First-principles data

Formula, Space group, Functional, Computed bandgap [eV], experimental value
GaCrBr2F, P4/mmm, hybrid DFT (HSE06), 0.65, -
monoclinic AmBr₆Cu, #12, hybrid DFT (HSE06), 0.46, -
orthorhombic Al₁₀Ir₂Sr, #63, DFT (r2SCAN), 0.00, -
orthorhombic AmLiO₃Rb, #63, DFT (r2SCAN), 0.00, -
monoclinic Cl₂Cs₂F₄Nb, #12, hybrid DFT (HSE06), 2.13, -
monoclinic MgWO₄ (magnesium tungstate), #15, hybrid DFT (HSE06), 5.16, "MgWO4 (wolframite, P2/c): band gap 4.06 eV (direct, optical absorption)"
monoclinic As₄Au₂Ba₃, #12, hybrid DFT (HSE06), 0.00, -
monoclinic Mo₃Na₂O₁₆Te₃, #5, GW (G0W0@r²SCAN), 4.44, band gap 2.95 eV
cubic CoGaRhZn, #216, DFT (r2SCAN), 0.00, -
trigonal As₂Li₂NaY, #164, hybrid DFT (HSE06), 0.87, -
(NH4)2SnP4O13, P-1, hybrid DFT (HSE06), 6.30, -
rhombohedral Cd₂Li₂PSb, #160, hybrid DFT (HSE06), 0.38, -
rhombohedral KLi₆O₆U, #166, hybrid DFT (HSE06), 4.12, -
hexagonal AsCsNaRb, #186, r²SCAN+rVV10, 0.60, -
monoclinic Cs₂Sc₂Te₆Zr, #12, hybrid DFT (HSE06), 1.02, -
rhombohedral CaMnO₈Se₂, #148, r²SCAN+U, 2.80, -